Computed values

With HSE12s, we obtain for moncheite (PtTe₂) (-1% biaxial strain in the (0001) plane) a mean density of states in a window of roughly ±0.2 eV centred on E_F of 0.306 states/eV per atom and a mean magnitude of the group velocity on the Fermi surface of 5.040 10⁵ m/s. With PBEsol, we obtain for ordered In₀.₅Ga₀.₂₅Al₀.₂₅N in Amm2 a calculated smallest valence-to-conduction band gap at the same k-point of 0.686 eV. Calculations on AgInAl₂Te₄ in I4̄ with SG4 yield an E_form of -0.16 eV per atom. With PET-MAD-S 1.6 (machine-learned potential), we obtain for KInTe in Cmcm (remark: without LO-TO splitting) a top zone-centre optical mode of 179 cm⁻¹. With r2SCAN, we obtain for AgNiS2 in P63/mmc (+2.25% biaxial strain in the (0001) plane, other dimensions held) an optical reflectivity at a wavelength of 589 nm of 49.30 %, a refractive index n (λ = 589 nm) of 3.077, a k at 589 nm of 2.767, a refractive index n (λ = 193 nm) of 1.281 and a k at 193 nm of 1.083. With PBEsol, we obtain for Ba2CoAuN in P4/mmm a volume of 22.4 Å3/atom. Calculations on Co₃Pd₈ in C2/m with PBEsol yield a ⟨d_NN⟩ (Pd site, 12-fold coordination) of 2.694 Å. Calculations on Ba3GeO in Pm-3m (on the lattice of Ba3SiO) with mBJ yield a calculated VBM–CBM gap of 0.00 eV. As measured, unstrained Ba3GeO (orthorhombic inverse perovskite, Pnma) has a band gap of 0.58 eV (ceramic, 300 K, diffuse reflectance). With HSE06, we obtain for GeBiSbTe₄ in P2₁/m a calculated VBM–CBM gap of 0.77 eV. Experiment gives GeBiSbTe4 (trigonal, R-3m) a band gap of 0.2 eV. With r2SCAN, we obtain for Fe₁₃Ge₃ in Pm3̄m (+1.5% biaxial strain in the (001) plane) a total magnetic moment per atom of 2.09 μB/atom. With PBEsol+DMFT, we obtain for Pd6CuAu in P2/m (on the lattice of Ni6CuAu) a calculated VBM–CBM gap of 0.00 eV. With rVV10, we obtain for XeF4 in I4/m (at 4 GPa) a volume of 13.7 Å3/atom. With MACE-MPA-0 (machine-learned potential), we obtain for In₄BP₅ in I4̄m2 an elastic tensor component C44 of 33.78 GPa, an isotropic Poisson ratio (VRH) of 0.330, a theoretical Vickers hardness (H_v, empirical model) of 4.430 GPa, a longitudinal sound speed in the polycrystalline material of 5.097 km s⁻¹, a transverse elastic wave velocity in the polycrystal of 2.567 km s⁻¹ and a Debye temperature from elastic constants of 300.0 K. With vdW-DF2, we obtain for Sc₂Hg₃Sb₄ in P4̄3m (+3.6% uniaxial strain along [110]) (remark: doubtful: the result may have an error that comes from the set-up or the analysis) a hole effective mass (harmonic mean over directions) of 0.137 m_e. With HLE16, we obtain for Y₅N₃O₃ in Pmm2 (remark: doubtful) a hole effective mass (harmonic mean over directions) of 1.673 m_e. With r2SCAN, we obtain for La6IrO12 in R-3 a refractive index n (λ = 589 nm) of 2.635, a refractive index n (λ = 193 nm) of 2.414 and a k at 193 nm of 0.915. Calculations on Ti₂Rh₄Ni₂B in I4/mmm with PBEsol+SOC yield a mean density of states in a window of roughly ±0.2 eV centred on E_F of 0.644 states/eV per atom. With r2SCAN, we obtain for Pt₂AgIn₄ in R3̄m (on the lattice of Ni2AgIn4) an elastic tensor component C33 of 232.4 GPa, an elastic tensor component C44 of 46.78 GPa and an isotropic Poisson ratio (VRH) of 0.441. Calculations on GeO₂ in P6₃/mmc with PBEsol yield a m_e* of 0.30 m_e. Calculations on ordered In₀.₂₅Al₀.₇₅P in Amm2 (-2% biaxial strain in the (100) plane) with WC yield a strain energy per atom of 8.619 meV/atom and a ⟨σ_∥⟩ (tension positive) of -3.176 GPa. Calculations on Sr₂FeWO₆ in Fm3̄m (spins alternating (111) planes) with PBEsol yield a largest on-site spin moment of 0.000 μB and an energy difference E − E(FM start) of -253.6 meV per Fe atom. In the lab, Sr2FeWO6 (P21/c) shows an ordered moment of 3.86 μB (for Fe, 10 K, neutron powder diffraction). Calculations on Pb₃Zn₄Te₇ in Cm with SevenNet-l3i5 (machine-learned potential) (remark: without LO-TO splitting) yield a top zone-centre optical mode of 174 cm⁻¹. With r2SCAN+SOC, we obtain for Sc6PtS2 in P-62m a volume of 19.0 Å3/atom. With PBEsol, we obtain for La₃Cu₇Pd₂ in R3̄m a mean density of states in a window of roughly ±0.4 eV centred on E_F of 0.579 states/eV per atom, a Voigt–Reuss–Hill shear modulus of 33.51 GPa, a Hill-averaged Young's modulus of 90.91 GPa, an elastic tensor component C11 of 156.2 GPa, an elastic tensor component C12 of 86.22 GPa and an elastic tensor component C13 of 74.53 GPa.